DFT results

Compound & Space group & System & Functional & Remark & Result & experiment \\
\hline
NbRu2Al & P4/mmm & - & PBE & - & enthalpy of formation -0.58 eV/atom & - \\
Zr2Ta2C2PN & P4/mmm & 1 + 1 superlattice & MACE-MPA-0 (machine-learned potential) & - & elastic constant C44 89.01 GPa; polycrystalline Poisson's ratio ν (Hill average) 0.273; longitudinal sound velocity v_l (polycrystalline) 6.403 km/s; v_t (polycrystal) 3.576 km/s; θ_D from the mean sound velocity 506.5 K & - \\
MoVTe2Se2 & P3m1 & - & LDA & - & theoretical bandgap 0.00 eV & - \\
C38-type MnAlGe & - & - & PBEsol & - & lattice parameter along the a axis 3.848 Å; unit-cell edge length c 5.829 Å; calculated density 5.948 g/cm3; average nearest-neighbor distance ⟨d_NN⟩ 2.506 Å; average distance between Ge and its 9 nearest neighbours 2.601 Å & a = 3.914 Å, density 5.65 g/cm³ (tetragonal) \\
BiOCl & P4/nmm & - & SevenNet-0 (machine-learned potential) & doubtful: it relaxed to a cell whose proportions differ from the given one's by over 8% & enthalpy of formation -1.33 eV/atom & formation enthalpy -369 kJ/mol, or -1.27 eV/atom (tetragonal) \\
ordered YTa0.5Nb0.5O4 & P-1 & 2 + 2 superlattice & PBEsol & - & average distance between Ta and its 4 nearest neighbours 1.928 Å & - \\
Bi2ScFeO6 & R3 & 1 + 1 superlattice & LDA & - & volume 12.7 Å³/atom & - \\
NbS2 & - & 2D sheet & PBE+D3(BJ) & - & lattice parameter along the a axis 3.311 Å; average nearest-neighbor distance ⟨d_NN⟩ 2.471 Å; thickness between the outermost atoms 3.133 Å & - \\
Ge2Sb2S5 & - & 2D sheet, two layers, parallel, S over a deeper S & r2SCAN+rVV10 & - & bilayer binding energy 0.291 J/m² & - \\
AgAuO & Cmme & - & PBEsol & - & m_e* 0.42 m_0 & - \\
Pd3CoS2Te2 & P3m1 & - & PET-OMat-S (machine-learned potential) & - & enthalpy of formation -0.19 eV/atom & - \\
KLaSb & Imm2 & - & PBEsol & - & volume 34.8 Å³/atom & - \\
LaPd2GaSb & P4/nmm & 1 + 1 superlattice & PBE & - & volume 21.5 Å³/atom & - \\
ordered Ge0.5Sn0.5S0.5Se0.5 & P4/mmm & - & LAK & - & volume 25.5 Å³/atom & - \\
MnFeCo2Pt2Ni2 & Pmmm & 1 + 1 superlattice & LDA & doubtful: it includes the strain energy of another functional's geometry & enthalpy of formation -0.01 eV/atom & - \\
ordered TaWSe3.5S0.5 & Pm & 2 + 2 superlattice & PBE+D3(BJ) & - & enthalpy of formation -0.71 eV/atom & - \\